Crystal	Space group	System	Theory	Result	experiment
HfZr2CN2	I4mm	-	GGA-PBE	unit-cell parameter a 3.257 Å; length of lattice vector c 13.91 Å; ρ_calc 9.027 g/cm³; mean NN distance 2.286 Å	-
Pb3Zr2TiO9	Pm, no. 6	-	r²SCAN	unit-cell parameter a 4.240 Å; unit cell dimension b 4.074 Å; length of lattice vector c 12.23 Å; ρ_calc 7.830 g/cm³; mean NN distance 2.053 Å; β (conventional cell) 91.07 deg	-
LaLuAl2O6	P4/mmm	at 5 GPa	r²SCAN	unit-cell parameter a 3.696 Å; length of lattice vector c 7.386 Å; ρ_calc 7.634 g/cm³; mean NN distance 1.987 Å; shortest Lu–neighbor distance in the first coordination shell 2.566 Å; maximum first-shell bond length around lutetium 2.613 Å	-
Sr4ScNbSe8	C2/m, no. 12	under 4 GPa pressure	GGA-PBE	unit-cell parameter a 16.08 Å; unit cell dimension b 5.004 Å; length of lattice vector c 9.934 Å; ρ_calc 4.905 g/cm³; mean NN distance 2.670 Å; shortest Nb–neighbor distance in the first coordination shell 2.502 Å	-
GaAlP2	P-4m2	-	GGA-PBEsol	unit-cell parameter a 3.859 Å; length of lattice vector c 5.450 Å; ρ_calc 3.246 g/cm³; mean NN distance 2.361 Å; shortest Al–neighbor distance in the first coordination shell 2.363 Å; maximum first-shell bond length around aluminum 2.363 Å	-
zinc-blende GaN	F-43m, no. 216	under 4 GPa pressure	GGA-PBE	unit-cell parameter a 4.514 Å; ρ_calc 6.045 g/cm³; mean NN distance 1.955 Å; average N-site bond length (4 nearest neighbors) 1.955 Å	GaN (3C, F-43m) at ambient pressure: a = 4.52 Å (298 K); GaN (zincblende, F-43m) at ambient pressure: density 6.095 g/cm³
GeSi2O6	C222, no. 21	-	GGA-PBE	unit-cell parameter a 5.168 Å; unit cell dimension b 9.104 Å; length of lattice vector c 5.698 Å; ρ_calc 2.785 g/cm³; mean NN distance 1.637 Å; shortest O–neighbor distance in the first coordination shell 1.621 Å	-
HInO2	Pmn21, no. 31	uniaxial strain ε = +3% along [001]	GGA-PBEsol	unit-cell parameter a 3.273 Å; unit cell dimension b 4.508 Å; length of lattice vector c 5.453 Å; ρ_calc 6.102 g/cm³; mean NN distance 1.434 Å; shortest O–neighbor distance in the first coordination shell 1.076 Å	HInO2 (Pmn21): a = 3.27, b = 4.56, c = 5.26 Å (diffraction, on the paper's own axes); unstrained HInO2 (Pmn21): density 6.25 g/cm³ (X-ray density)
ordered AlAs0.75Sb0.25	Cm, no. 8	-	GGA-PBEsol	unit-cell parameter a 13.60 Å; unit cell dimension b 4.103 Å; length of lattice vector c 7.107 Å; ρ_calc 3.863 g/cm³; mean NN distance 2.481 Å; β (conventional cell) 100.0 deg	-
HfTa5C6	P-3m1, no. 164	uniaxial strain ε = +2.4% along [0001]	GGA-PBEsol	unit-cell parameter a 3.140 Å; length of lattice vector c 15.85 Å; ρ_calc 14.18 g/cm³; mean NN distance 2.235 Å; shortest C–neighbor distance in the first coordination shell 2.226 Å; maximum first-shell bond length around carbon 2.289 Å	-
CrVO4-type PVO4	Cmcm, no. 63	-	r²SCAN	unit-cell parameter a 5.225 Å; unit cell dimension b 7.790 Å; length of lattice vector c 6.341 Å; ρ_calc 3.755 g/cm³; mean NN distance 1.599 Å; shortest O–neighbor distance in the first coordination shell 1.517 Å	a = 5.232, b = 7.774, c = 6.285 Å (X-ray diffraction, on the paper's own axes)
ordered Ta0.25Nb0.75O2	Cmmm, no. 65	-	r²SCAN	unit-cell parameter a 6.871 Å; unit cell dimension b 6.974 Å; length of lattice vector c 5.919 Å; ρ_calc 6.880 g/cm³; mean NN distance 1.997 Å; shortest Nb–neighbor distance in the first coordination shell 1.943 Å	-
Sn4GeSi7	Cm	-2% uniaxial strain along [010]	r²SCAN	unit-cell parameter a 18.18 Å; unit cell dimension b 4.026 Å; length of lattice vector c 8.306 Å; ρ_calc 4.183 g/cm³; mean NN distance 2.456 Å; shortest Si–neighbor distance in the first coordination shell 2.368 Å	-
Ge5Si2C3	Cm, no. 8	-	GGA-PBEsol	unit-cell parameter a 21.18 Å; unit cell dimension b 2.809 Å; length of lattice vector c 4.768 Å; ρ_calc 5.441 g/cm³; mean NN distance 2.034 Å; β (conventional cell) 101.5 deg	-
InGaAlAs3	P3m1, no. 156	-	GGA-PBE	unit-cell parameter a 4.166 Å; length of lattice vector c 10.22 Å; ρ_calc 4.718 g/cm³; mean NN distance 2.511 Å	-
TaOsAuZn	P4mm, no. 99	under 8 GPa pressure	GGA-PBEsol	unit-cell parameter a 3.309 Å; length of lattice vector c 5.501 Å; ρ_calc 17.46 g/cm³; mean NN distance 2.549 Å; average Au-site bond length (14 nearest neighbors) 2.930 Å	-